Compound  Space group  Functional  Result  experiment
AcSBr  P2_1/c  r2SCAN+rVV10  cell volume per atom 32.2 A^3/atom  -
Na7AuSi4O12  P1  r2SCAN  modulus of rigidity (G) 27 GPa; elastic modulus (E) 69 GPa  -
Rb2Cu2ZrTe4  C222  HSE06  computed bandgap energy 1.84 eV  -
Mg2Ti3O8  P6_3mc  HSE06  cell volume per atom 10.8 A^3/atom  -
NbSe3Br  C2/m  r2SCAN+rVV10  density 5.09 g/cm³; energy relative to the most stable decomposition products 52 meV atom⁻¹; energy of cohesion 4.00 eV atom⁻¹  -
VCoP (112) surface  Pnma  r2SCAN  surface formation energy 2.26 J/m^2  -
LuHfCuAl3  R3m  r2SCAN  modulus of rigidity (G) 80 GPa; elastic modulus (E) 194 GPa  -
Nb3VO10  P-4  r2SCAN  modulus of rigidity (G) 43 GPa; elastic modulus (E) 95 GPa  -
LiFeSnO4  Pnma  r2SCAN+U  total magnetic moment per atom 0.00 μ_B/atom  -
In8Ga3N11  P2_1  r2SCAN  computed bandgap energy 0.50 eV  -
CaNiGe  P2_1/c  r2SCAN  cell volume per atom 19.2 A^3/atom  -
Nb5Si3P  P63/mcm  r2SCAN  density 6.86 g/cm³; energy relative to the most stable decomposition products 100 meV atom⁻¹; energy of cohesion 6.20 eV atom⁻¹; N(E_F) 0.57 per eV per atom  -
Li5Ni2Co3O10  P-1  r2SCAN+U  cell volume per atom 8.2 A^3/atom  -
orthorhombic Mo2NiB2  -  r2SCAN  cell volume per atom 10.2 A^3/atom  volume 10.23 Å³/atom (diffraction)
Zn15Sn16GeAs8P24  P1  r2SCANh  cell volume per atom 23.3 A^3/atom  -
Cs2MgTe2  Ibam  r2SCAN+rVV10  total magnetic moment per atom 0.00 μ_B/atom  -